DFT results

With GGA-PBE, we obtain for AgBS2 [I-42d, #122] a shear modulus (VRH average) of 27.17 GPa, a Hill-averaged Young's modulus of 74.22 GPa, a single-crystal elastic constant C11 of 139.6 GPa and a single-crystal elastic constant C12 of 75.89 GPa.
Calculations on W2MoSi6 [Immm] with WC (remark: doubtful) yield a D(E) averaged from about 0.2 eV below to about 0.2 eV above EF of 0.089 states/eV per atom.
Calculations on wurtzite zinc monoxide(10-10) surface [P63mc, #186] (8.4 Å thick film) with GGA-PBEsol yield an IP of 5.85 eV. Experiment gives the (10-10) surface of ZnO (P63mc) an ionisation energy of 8 eV ((10-10) face).
Calculations on CaF2-type nickel disilicide with GGA-PBE yield a D(E) averaged from about 0.2 eV below to about 0.2 eV above EF of 0.294 states/eV per atom and a mean Fermi speed of 6.613 10⁵ m/s.
With DFT-LDA, we obtain for a neutral carbon vacancy (V_C) (site 3 of 5) in ordered Sn0.2Si0.8C [Cm, #8] (30-atom host supercell) a mean outward relaxation of the nearest neighbours around the defect of 0.012 Å and a maximum host-atom displacement of 0.094 Å.
With GGA-PBEsol, we obtain for Ge3N4 (trigermanium tetranitride) [I-43d, #220] a bulk modulus of 188 GPa. Experiment gives Ge3N4 (Fd-3m) a bulk modulus of 295 GPa (powder, high-pressure equation of state).
Calculations on a cadmium substitutional on aluminum (Cd_Al) (next to 4 Cu and 4 Ir) in IrCoCuAl3 [P4mm, #99] (sublattice concentration 1/12) with r2SCAN+rVV10 yield a D(E) averaged from about 0.4 eV below to about 0.4 eV above EF of 0.236 states/eV per atom, a spin polarization around the Fermi energy of 3.08 %, a total spin magnetic moment of the cell of 2.067 Bohr magnetons and a maximum atom-resolved spin moment of 0.729 Bohr magnetons.
Calculations on InGa5P3As3 [Cm, #8] with revPBE yield a computed E_gap of 0.83 eV.
Calculations on the (11-20) surface of ZrTiN2 [R-3m] (9.3 Å film) with CHGNet 0.3.0 (machine-learned potential) yield a γ_surf of 1.23 J/m².
With GGA-PBE, we obtain for a neutral S vacancy (2-fold site) in NaS2 [I-42d] (24-atom cell, Na-rich) a formation energy E_f of -0.46 eV.
With SevenNet-0 (machine-learned potential), we obtain for ordered Mg0.5Zn0.5Sn0.5Ge0.5O3 [R3, #146] a shear modulus (VRH average) of 54.01 GPa, a Hill-averaged Young's modulus of 143.7 GPa, a single-crystal elastic constant C11 of 273.1 GPa, a single-crystal elastic constant C12 of 128.7 GPa, a single-crystal elastic constant C13 of 76.05 GPa and a single-crystal elastic constant C33 of 197.7 GPa.
With PBE+D3(BJ), we obtain for a two-dimensional structure of Sb4AsTe4Br [Cm, #8] (1-layer-thick film) a cleaving energy of 0.42 J/m².
Calculations on AgCuAl2O4 [P-6m2, #187] with SevenNet-l3i5 (machine-learned potential) yield a formation enthalpy of -2.02 eV per atom.
Calculations on CaAg(001) surface [Cmcm, #63] (9.4 Å thick film) with GGA-PBE yield a γ_surf of 0.64 J/m².
With PET-OMAD-S (machine-learned potential), we obtain for YScInN3 [Imm2, #44] a shear modulus (VRH average) of 99.39 GPa, a Hill-averaged Young's modulus of 249.7 GPa, an isotropic Poisson ratio (VRH) of 0.256, a vL (polycrystal) of 6.914 km/s, a transverse wave speed cT in a polycrystalline solid of 3.960 km/s and a ΘD (elastic) of 561.5 K.
With GGA-PBEsol, we obtain for InCo(110) surface [Pm-3m, #221] (17.4 Å thick film) a computed E_gap of 0.00 eV.
With MS2, we obtain for a thin (001)-oriented layer of Mo (molybdenum) (about 8 Å thick, with niobium in place of the outermost molybdenum) a D(E) averaged from about 0.2 eV below to about 0.2 eV above EF of 1.073 states/eV per atom.
Calculations on alpha-cristobalite-like CO2 [P41212] with HSE03 yield a computed widest band gap in the vicinity of the Fermi level of 8.580 eV and a computed energy separation between the highest filled and lowest empty states of 8.580 eV.
Calculations on a neutral oxygen interstitial (O_i) in Ba2BiTaO6 [Pm, #6] (30-atom cell, μi = μi(pure element)) with GGA-PBE yield a formation energy E_f of -0.93 eV.
Calculations on a neutral germanium antisite on the tin site (Ge_Sn) in ordered Sn0.25Si0.25Ge0.5 [P-4m2, #115] (32-atom cell, μi = μi(pure element)) with SevenNet-0 (machine-learned potential) yield a formation energy E_f of -0.10 eV.
Calculations on PtNiSi2(100) surface [Pmn21, #31] (3.5 Å thick film) with GGA-PBEsol yield a γ_surf of 1.67 J/m².
Calculations on Mo2CSi(100) surface [Pmn21, #31] (6.0 Å thick film) with GGA-PBEsol yield a computed E_gap of 0.00 eV.
Calculations on a (110) film of InP (about 10 Å thick, with As for the outermost P) with AM05 yield an IP of 4.83 eV.
With WC, we obtain for rock-salt yttrium monobismuthide(110) surface (11.0 Å thick film) (remark: doubtful: it includes the strain energy of another functional's geometry) a γ_surf of 1.06 J/m².